First-principles data

| crystal | space group | method | result | observed |
|---|---|---|---|---|
| NaLiNb2O6 | R3 | revPBE | conduction-band effective mass 1.55 m_e | - |
| LaFeO3 | Pm-3m | DFT (PBEsol) | average DOS within approximately ±0.2 eV of the Fermi level 0.482 states/eV per atom; spin polarization ratio near the Fermi energy -63.77 %; maximum spin magnetic moment on a single atom 2.418 μ_B | LaFeO3 (Pnma): ordered moment = 3.77 μB (powder, for Fe, time-of-flight neutron diffraction) |